Calculated properties

WMoTe4 in #31
functional: LDA
DOS within ~0.4 eV of EF: 0.341 states/eV per atom

BeCo in #221
functional: r2SCAN
DOS within ~0.4 eV of EF: 0.813 states/eV per atom
spin polarization near the Fermi level: -58.78 %
highest spin magnetic moment among all atomic sites: 0.504 μB

TaMoS4 in #187
functional: PBE+D3(BJ)
DOS within ~0.4 eV of EF: 0.327 states/eV per atom

VSnS2Se2 in Pm, sheet, 2 layers
functional: PBE+D3(BJ)
energy of cleavage: 0.45 J/m2

trigonal Se in #154, neutral H interstitial, 27-atom supercell, referenced to the pure elements
functional: WC
remark: doubtful: it includes the strain energy of another functional's geometry
E_form: 0.67 eV

In3GaSb3N in #6
functional: PBEsol
mean nearest-neighbour (NN) distance of nitrogen for a coordination number of 4: 2.208 Å
mean nearest-neighbour (NN) distance of antimony for a coordination number of 4: 2.777 Å

BaPtSi(001) surface in #198, 9.9 Å thin film
functional: PBEsol
DOS within ~0.2 eV of EF: 0.535 states/eV per atom

ZrTa2Nb3N6 in #38, O-for-N substitution (next to 3 Nb, 2 Ta and 1 Zr), doped with 16.7% oxygen
functional: PBE
lattice parameter a: 5.642 Å
lattice parameter b: 3.006 Å
length of lattice vector c: 15.59 Å
mean dopant-site bond length (CN = 6): 2.282 Å
ΔV/V (per-atom volumes): 0.831 %

Mo3Co3SnGeSi2 in #6
functional: LDA
DOS within ~0.4 eV of EF: 0.914 states/eV per atom

TiSe2, Bi-for-Ti substitution in a sheet, doped with 8.33% bismuth
functional: r2SCAN+rVV10
DOS within ~0.4 eV of EF: 0.183 states/eV per atom

wurtzite InSb(11-20) surface, 7.0 Å thin film
functional: PBE
surface energy per unit area: 0.32 J/m2

Ti2SiGe in P21/m
functional: PBEsol
minimum atomic pair distance r_min: 2.391 Å

bcc In(111) surface, 5.5 Å thin film
functional: PBE
remark: doubtful
surface energy per unit area: 0.33 J/m2
measured: In (I4/mmm): mean surface energy = 0.63 J/m² (generally measured just below the melting point)

InSbNi2O6 in #146
functional: PBE
remark: not the ground state
highest spin magnetic moment among all atomic sites: 1.579 μB
measured: ordered moment = 1.89 μB (trigonal corundum-related Ni3TeO6 type, for Ni, 1.7 K, neutron powder diffraction)

Heusler TiCo2Sn(110) surface, 8.5 Å thin film
functional: PBEsol
work function Φ: 4.34 eV

Sn4Se5S3 in Cm
functional: MACE-MPA-0+D3(BJ) (machine-learned potential)
remark: without LO-TO splitting
highest Γ-point phonon frequency: 285 cm-1

Ga5P2As2Sb in #8, neutral As on the Ga site (next to 4 P), 30 atoms per supercell
functional: PBEsol
average nearest-neighbor outward relaxation at the defect site: 0.111 Å
largest displacement of a host atom: 0.174 Å

Hf2ZrCN2 in P-3m1, neutral O interstitial, 24-atom cell
functional: rSCAN
DOS within ~0.4 eV of EF: 0.183 states/eV per atom

B2 NiAl in Pm-3m, Pt substituting for Ni, 1 in 16
functional: PBE
DOS within ~0.4 eV of EF: 0.432 states/eV per atom

ScIn2AlN4, (010) film, about 8 Å thick (on the ordered crystal's own axes), with As for the outermost N
functional: HSEsol
conduction band minimum below the vacuum level: 4.23 eV

half-Heusler TaFeSb, neutral Fe on the Sb site, 24-atom supercell, referenced to the pure elements
functional: PBEsol
E_form: 3.40 eV

BeZnSe2 in #156
functional: PBE
lattice parameter a: 3.849 Å
length of lattice vector c: 6.374 Å
mass per unit volume: 4.718 g/cm3
mean nearest-neighbour distance: 2.309 Å
minimum atomic pair distance r_min: 2.240 Å

HfWO4(100) surface in #4, 9.8 Å thin film
functional: HSE03
conduction band minimum below the vacuum level: 4.26 eV

TiNbSiGe in #59
functional: PW91
remark: doubtful: it includes the strain energy of another functional's geometry
E_f: -0.40 eV per atom